{"formula": "Pt3NiCu8", "sg": "Pmmm", "case": "-0.75% uniaxial strain along [100]", "xc": "EAM (force field)", "average volume per atom [Å³ per atom]": 12}
{"formula": "delta-tungsten mononitride", "case": "biaxially strained by -2.25% in the (0001) plane", "measured": "unstrained WN (P-6m2): volume 10.23 Å³/atom (diffraction)", "xc": "r²SCAN", "average volume per atom [Å³ per atom]": 10}
{"formula": "A15 AuNb3", "case": "ε_[111] = -2%, uniaxial", "measured": "unstrained AuNb3 (Pm-3n): volume 17.73 Å³/atom (diffraction)", "xc": "PET-OMAD-S (machine-learned potential)", "average volume per atom [Å³ per atom]": 17}
{"formula": "hexagonal indium(III) bromide (InBr3)", "sg": "P63/m", "measured": "InBr3 (C2/m): volume 30.33 Å³/atom (diffraction)", "xc": "BLYP", "remark": "doubtful: it relaxed to a cell whose proportions differ from the given one's by over 8%", "average volume per atom [Å³ per atom]": 48}
{"formula": "simple cubic Ge", "sg": "Pm-3m", "measured": "Ge (Fd-3m): volume 22.63 Å³/atom (diffraction)", "xc": "SCAN", "average volume per atom [Å³ per atom]": 19}
{"formula": "Hf2ZrNbO8", "sg": "Pmm2", "xc": "GGA-PBE", "average volume per atom [Å³ per atom]": 11}
{"formula": "rutile titanium dioxide", "case": "biaxially strained by -1.2% in the (100) plane", "measured": "unstrained TiO2 (P42/mnm): volume 10.38 Å³/atom (diffraction)", "xc": "GGA-PBE", "average volume per atom [Å³ per atom]": 11}
{"formula": "orthorhombic B4CoTm2", "sg": "Ibam", "xc": "GGA-PBE", "average volume per atom [Å³ per atom]": 14}
{"formula": "orthorhombic Au3Cu4PdSn4", "sg": "Amm2", "case": "ε_[100] = -1.5%, uniaxial", "xc": "GGA-PBEsol", "average volume per atom [Å³ per atom]": 17}
{"formula": "hexagonal ordered Sn0.25Ge0.75", "sg": "P63mc", "case": "ε_[0001] = -3%, uniaxial", "xc": "r²SCAN", "average volume per atom [Å³ per atom]": 25}
{"formula": "trigonal CGe2NbPb2", "sg": "P3m1", "xc": "GGA-PBEsol", "average volume per atom [Å³ per atom]": 22}
{"formula": "hexagonal sodium antimonide", "measured": "volume 29.48 Å³/atom (diffraction)", "xc": "PET-OMat-S (machine-learned potential)", "average volume per atom [Å³ per atom]": 30}
{"formula": "orthorhombic Ag9AuIn2", "sg": "Cmmm", "case": "biaxially strained by +1.2% in the (001) plane", "xc": "GGA-PBE", "average volume per atom [Å³ per atom]": 19}
{"formula": "monoclinic ordered Ga0.75Al0.25N", "sg": "C2/m", "xc": "GGA-PBEsol", "average volume per atom [Å³ per atom]": 9}
{"formula": "trigonal ordered Cd0.25Hg0.25Zn0.5Se", "sg": "P3m1", "case": "P3m1 configuration, 30% heteroatomic pairs", "xc": "Stillinger-Weber (force field)", "average volume per atom [Å³ per atom]": 25}
{"formula": "cubic CsF6NaRbSc", "sg": "F-43m", "xc": "rev-vdW-DF2", "average volume per atom [Å³ per atom]": 17}